crystal  symmetry  system  method  remark  result  experiment
In<sub>3</sub>AlSbAs<sub>3</sub>  R3m, no. 160  As<sub>In</sub><sup>×</sup> center, 32-atom supercell, elemental reference states  PBE  doubtful: it includes the strain energy of another functional's geometry  defect formation energy 1.31 eV  -
MgSr<sub>2</sub>B<sub>2</sub>O<sub>6</sub>  C2/m, no. 12  (100) surface plane, film thickness 12.0 Å  r2SCAN+rVV10  -  ionization potential 4.68 eV  -
GeSiCSn  P3m1, no. 156  (11-20) surface plane, film thickness 7.4 Å  PBE  -  electron affinity (EA) 4.53 eV  -
zinc-blende gadolinium monoxide  -  -  r2SCAN  not the ground state  Fermi-surface average of v<sub>F</sub> 2.343 10⁵ m/s; max. atomic spin moment m<sub>s</sub> 6.984 Bohr magnetons  -
BaSrZrTiO6  Pmmm  -  PBEsol  -  volume per atom 13.3 A^3/atom  -
NiCoFe<sub>2</sub>  P4/mmm, no. 123  -  PBE  -  cell parameter a 2.907 angstrom; unit cell dimension c 5.449 angstrom; ρ 8.269 g/cm3; average distance from each atom to its closest neighbor 2.464 angstrom; shortest interatomic contact 2.462 angstrom  -
yttrium niobate (YNbO<sub>4</sub>)  P2/c, no. 13  -  PBE  -  volume per atom 12.5 A^3/atom  YNbO4 (C2/c): volume 12.36 Å³/atom (diffraction)
Al<sub>5</sub>P<sub>4</sub>As  I-4, no. 82  (100) surface plane, film thickness 13.2 Å  LDA  doubtful: it includes the strain energy of another functional's geometry  surface energy σ 1.69 J/m^2  -